Computed values

When O8 Sn1 Ti1 Zr2 (space group I-42m, No. 121) is calculated with DFT-r2SCAN, the me* is 1.39 m_0. When Mg3 O4 Zn1 (space group P3m1, No. 156) ((11-20)-plane biaxial strain: +3%, cell clamped out of plane) is calculated with rigid-ion Morse (force field), the E(ε) − E(0) is 16.59 meV atom⁻¹ and the avg. in-plane stress (+ = tension) is 6.994 GPa. We ran AM05 on NbMoAs2 (space group P-6m2) (+3.6% shear strain between [1-100] and [11-20]) and found that its DOS near EF (about ±0.2 eV) is 0.699 states/eV per atom, its E(ε) − E(0) is 4.528 meV atom⁻¹ and its shear stress component is 2.417 GPa. We ran DFT-PBEsol on In2AlP2As (space group Cm) (+1% uniaxial strain along [010]) and found that its longest Al–X distance (X = first-shell neighbor) is 2.453 Å and its average strain perpendicular to the loading direction is -0.280 %. When Mg1 O2 Zn1 (space group P3m1, No. 156) (+1.2% isotropic strain within the (0001) plane) is calculated with rigid-ion Morse (force field), the volume per atom is 12 Å³ per atom. We ran DFT-PBE on C1 Hf1 N1 V1 (space group R3m, No. 160) and found that its DOS near EF (about ±0.2 eV) is 0.467 states/eV per atom and its mean Fermi velocity ⟨vF⟩ is 3.853 10⁵ m/s. When Mg2 Pb1 S1 Se2 (space group P-3m1, No. 164) is calculated with PET-OMAD-S (machine-learned potential) (remark: without LO-TO splitting), the ω_max(Γ) is 303 1/cm. When cubic perovskite YRh3B (+3% isotropic strain within the (110) plane) is calculated with DFT-r2SCAN, the DOS near EF (about ±0.2 eV) is 0.698 states/eV per atom, the E(ε) − E(0) is 25.52 meV atom⁻¹ and the avg. in-plane stress (+ = tension) is 9.031 GPa. When Bi2 Cd3 Cl8 S2 (space group C2/m, No. 12) is calculated with r2SCAN+D3(BJ), the average distance from the Cd site to its 2 nearest neighbors is 2.433 Å. We ran DFT-PBE on Co1 Cu1 Pt1 (space group P3m1, No. 156) ((0001)-plane biaxial strain: +1.6%, cell clamped out of plane) and found that its DOS near EF (about ±0.2 eV) is 0.986 states/eV per atom, its mean Fermi velocity ⟨vF⟩ is 3.480 10⁵ m/s, its near-EF spin polarization is -63.85 % and its highest spin moment of any atom is 1.784 Bohr magnetons. When Ge3 Si5 Ti8 (space group P2/m, No. 10) ((001)-plane biaxial strain: +4.5%, cell clamped out of plane) is calculated with DFT-PBEsol, the nearest-neighbor distance averaged over all atoms is 2.659 Å, the shortest Ti nearest-neighbour distance is 2.630 Å and the longest Ti–X distance (X = first-shell neighbor) is 3.099 Å. When antimony selenide (space group Pnma, No. 62) ((100)-plane biaxial strain: +2.25%, cell clamped out of plane) is calculated with PBE+D3(BJ), the hole effective mass (harmonic mean over directions) is 0.476 m_0, the E(ε) − E(0) is 7.395 meV atom⁻¹ and the avg. in-plane stress (+ = tension) is 1.920 GPa. When S1 Se3 Sn2 (space group R-3m, No. 166) is calculated with MACE-MPA-0 (machine-learned potential), the formation energy per atom is -0.4 eV/atom. When Co2NiSi6 (space group I4/mmm) (-0.8% biaxial strain in the (110) plane) is calculated with DFT-PBE, the DOS near EF (about ±0.2 eV) is 0.254 states/eV per atom, the E(ε) − E(0) is 1.128 meV atom⁻¹ and the avg. in-plane stress (+ = tension) is -1.640 GPa. When Hf2 O8 V1 Zr1 (space group Pmm2, No. 25) is calculated with MACE-MPA-0 (machine-learned potential), the volume per atom is 11 Å³ per atom. When Ga3AlO6 (space group Cm) (-1.5% biaxial strain in the (001) plane) is calculated with SevenNet-l3i5 (machine-learned potential), the E(ε) − E(0) is 4.800 meV atom⁻¹ and the avg. in-plane stress (+ = tension) is -4.851 GPa. When MgCrF4 (space group Cmmm) is calculated with MACE-MPA-0 (machine-learned potential), the volume per atom is 13 Å³ per atom. We ran PET-OMat-S (machine-learned potential) on silica (space group P6422, No. 181) (+3% isotropic strain within the (0001) plane) (remark: without LO-TO splitting) and found that its ω_max(Γ) is 1130 1/cm. In the lab, unstrained SiO2 (rutile (stishovite), P42/mnm) shows a highest zone-centre phonon of 967 cm⁻¹ (Raman scattering). When Gd1 Pd3 (space group Pm-3m, No. 221) is calculated with DFT-r2SCAN, the net spin moment is 1.8 μ_B/atom. Experiment gives Gd1 Pd3 (Pm-3m) a saturation moment per atom of 1.75 μB (cubic AuCu3 type, 1.8 K, isothermal magnetisation). When Au1 Bi1 Pd1 Sn1 (space group P3m1, No. 156) is calculated with DFT-PBEsol, the DOS near EF (about ±0.2 eV) is 0.414 states/eV per atom, the mean Fermi velocity ⟨vF⟩ is 9.138 10⁵ m/s, the intraband plasma frequency ωp (isotropic average) is 6.848 eV, the bare in-plane plasma frequency ωp,ab is 7.243 eV, the ħω_p,c is 5.981 eV and the product of resistivity and electron mean free path, averaged over directions is 10.68 10⁻¹⁶ Ω m². We ran DFT-r2SCAN on Cd1 O8 Tm1 V3 (space group Cc, No. 9) (remark: 4f levels left out) and found that its theoretical Eg sampled on the k-grid (possibly larger than the full-zone gap, set to 0 when less than 0.1 eV) is 0.39 eV. We ran DFT-PBE on Cd6 Co8 Fe1 Nd3 (space group Cmmm, No. 65) and found that its volume per atom is 18 Å³ per atom. When Dy1 Mn1 Zn3 (space group Cmcm, No. 63) is calculated with DFT-PBE, the a is 5.758 Å, the cell length b is 11.11 Å and the length of lattice vector c is 5.762 Å. When Ga1 P1 V1 (space group P-62m, No. 189) (constrained to the TaGaP lattice) is calculated with DFT (LDA), the theoretical electronic band gap is 0.0 eV.